3C-SiC in F-43m, -0.75% uniaxial strain along [110] by Vashishta (force field) => V/N 10.3 Å³/atom; vs experiment: unstrained SiC (F-43m): volume = 10.35 Å³/atom (diffraction)